{"formula": "ScSbO4", "sg": "I-4", "xc": "SevenNet-l3i5 (machine-learned potential)", "lowest q = 0 optical phonon frequency ν_opt (minus sign if imaginary) [cm⁻¹]": 77.08}
{"formula": "intermetallic Ni3Ga4", "sg": "C2/m, #12", "case": "using the Ni3Al4 cell parameters", "xc": "PBE", "mean nearest-neighbour (NN) spacing [angstrom]": 2.422, "mean bond length between the Ga site and its 5 nearest neighbours [angstrom]": 2.470}
{"formula": "Ge1 Si2", "sg": "P-3m1, #164", "xc": "PBEsol", "cell volume per atom [Å³ per atom]": 20.8}
{"formula": "AgAlTe2", "sg": "I-42d", "case": "+0.75% biaxial strain in the (001) plane", "xc": "LDA", "reciprocal of the direction-averaged inverse hole effective mass [m0]": 0.206}
{"formula": "Ba1 Hf1 O6 Sr1 Zr1", "sg": "F-43m, #216", "case": "ε_biax = -2% in the (001) plane", "xc": "r2SCAN", "energy relative to the unstrained structure [meV per atom]": 15.32, "mean in-plane stress σ∥ (positive = tensile) [GPa]": -8.705}
{"formula": "filled skutterudite EuOs4Sb12", "expt.": "saturation moment per atom = 0.353 μB (filled skutterudite, single crystal, printed per Eu)", "xc": "PBEsol+U", "net magnetization [μB per atom]": 0.40}
{"formula": "intermetallic FeIrCdPb", "sg": "P4mm, #99", "xc": "SevenNet-l3i5 (machine-learned potential)", "lowest q = 0 optical phonon frequency ν_opt (minus sign if imaginary) [cm⁻¹]": 74.55}
{"formula": "lead manganese chloride PbMnCl6", "sg": "Pmma, #51", "xc": "r2SCAN", "net magnetization [μB per atom]": 0.49}
{"formula": "lanthanum bismuth aluminum oxide LaBiAl2O6", "sg": "I-42m, #121", "case": "uniaxial strain ε = -1.5% along [001]", "xc": "SevenNet-0 (machine-learned potential)", "cell volume per atom [Å³ per atom]": 11.0}
{"formula": "Ga3Al2Sb5", "sg": "Imm2", "xc": "vdW-DF-C09", "remark": "doubtful", "CBM effective mass [m0]": 0.04}
{"formula": "Sb2 Si1 Sn1", "sg": "P4/mmm, #123", "xc": "rSCAN", "calculated energy band gap [eV]": 0.00}
{"formula": "indium gallium nitride InGaN2", "sg": "R3m, #160", "case": "ε_biax = -2.4% in the (0001) plane", "xc": "GFN1-xTB (tight binding)", "cell volume per atom [Å³ per atom]": 14.5}
{"formula": "intermetallic YAg2Al3", "sg": "P6/mmm, #191", "xc": "PET-OMat-S (machine-learned potential)", "lowest q = 0 optical phonon frequency ν_opt (minus sign if imaginary) [cm⁻¹]": 67.48}
{"formula": "tin selenide SnSe", "case": "two-dimensional structure, isotropic in-plane strain of +1%", "xc": "PET-OMat-S (machine-learned potential)", "energy relative to the unstrained structure [meV per atom]": 1.400, "avg. in-plane σ2D (tension > 0) [N/m]": 0.460}
{"formula": "SnGeO4", "sg": "Cmmm", "xc": "HSE06@PBE", "calculated energy band gap [eV]": 2.34}
{"formula": "Sc2Pt3Si2", "sg": "Pbam", "case": "+2.25% biaxial strain in the (010) plane, other dimensions held", "xc": "PBE", "mean nearest-neighbour (NN) spacing [angstrom]": 2.571, "shortest center-to-vertex distance in the Pt coordination polyhedron [angstrom]": 2.435, "distance from Pt to its farthest first-shell neighbor [angstrom]": 2.577}
{"formula": "Cd1 Hg1 S1 Te1", "sg": "R3m, #160", "xc": "PBEsol", "lowest q = 0 optical phonon frequency ν_opt (minus sign if imaginary) [cm⁻¹]": 23.23}
{"formula": "RbH2PO4", "sg": "I-42d", "expt.": "RbH2PO4 (Fdd2): volume = 13.04 Å³/atom (diffraction)", "xc": "MACE-MPA-0 (machine-learned potential)", "cell volume per atom [Å³ per atom]": 13.6}
{"formula": "Al2 As1 P1", "sg": "P3m1, #156", "case": "uniaxial strain ε = +1% along [0001]", "xc": "PBE", "CBM effective mass [m0]": 0.34}
{"formula": "cesium tin fluoride Cs2SnF6", "sg": "Fm-3m, #225", "xc": "BLYP", "average high-frequency dielectric constant": 2.085, "direction-averaged n(0)": 1.444, "birefringence n∥ − n⊥ relative to the optic axis": 0.000}
{"formula": "lanthanum ruthenium aluminum oxide La2RuAlO6", "sg": "P4/mmm, #123", "case": "at 4.5 gigapascals", "xc": "PBE", "D(E) averaged from about 0.2 eV below to about 0.2 eV above EF [states/eV per atom]": 0.299, "spin polarisation of the electronic states near the Fermi level [%]": -19.30, "maximum site-projected spin moment [Bohr magnetons]": 0.447}
{"formula": "vanadium molybdenum silicide VMo4Si3", "sg": "I4/mcm, #140", "xc": "PBE", "lattice parameter a [angstrom]": 9.650, "c [angstrom]": 4.834}
{"formula": "indium gallium aluminum oxide In2GaAlO6", "sg": "P-6m2, #187", "case": "ε_biax = +2% in the (11-20) plane", "xc": "rSCAN", "remark": "doubtful", "reciprocal of the direction-averaged inverse hole effective mass [m0]": 1.987}
{"formula": "Ge1 O8 Si3", "sg": "C2/m, #12", "xc": "PBE", "theoretical density [g/cm³]": 4.667, "mean nearest-neighbour (NN) spacing [angstrom]": 1.788, "lattice parameter a [angstrom]": 8.575, "b [angstrom]": 5.499, "c [angstrom]": 4.299, "conventional-cell β [deg]": 90.50}
{"formula": "cadmium manganese telluride Cd3MnTe4", "sg": "Pmm2, #25", "case": "ε_biax = +1.5% in the (001) plane", "xc": "LDA", "reciprocal of the direction-averaged inverse hole effective mass [m0]": 0.248, "maximum site-projected spin moment [Bohr magnetons]": 4.343}
{"formula": "intermetallic Pd2CuSn", "sg": "P-6m2, #187", "xc": "rSCAN", "D(E) averaged from about 0.2 eV below to about 0.2 eV above EF [states/eV per atom]": 0.380, "average electron speed at the Fermi level [10⁵ m/s]": 6.712}
{"formula": "Sr2MgWSe6", "sg": "I4/m", "xc": "vdW-DF-C09", "E_f [eV atom⁻¹]": -1.11}
{"formula": "barium mercury aluminum oxide Ba2HgAl2O6", "sg": "R-3m, #166", "xc": "MACE-MPA-0 (machine-learned potential)", "lowest q = 0 optical phonon frequency ν_opt (minus sign if imaginary) [cm⁻¹]": -123.7}
{"formula": "hcp Cu", "sg": "P63/mmc, #194", "case": "ε_biax = -0.8% in the (0001) plane", "expt.": "unstrained Cu (Fm-3m): volume = 11.81 Å³/atom (diffraction)", "xc": "PBE", "cell volume per atom [Å³ per atom]": 12.0}
{"formula": "magnesium silver nitride MgAgN", "sg": "Pnma, #62", "case": "uniaxial strain ε = +1.6% along [100]", "xc": "PBEsol", "distance from Mg to its farthest first-shell neighbor [angstrom]": 2.242, "mean transverse normal strain [%]": -0.645}
{"formula": "Sn3N4", "sg": "P31c", "xc": "PBEsol", "E_f [eV atom⁻¹]": 0.23}
{"formula": "manganese selenide MnSe", "sg": "F-43m, #216", "case": "↑↓↑↓ spin stacking of (111) planes", "xc": "r2SCAN", "maximum site-projected spin moment [Bohr magnetons]": 4.365, "energy difference ΔE with respect to the ferromagnetically initialised state [meV per Mn atom]": -105.8}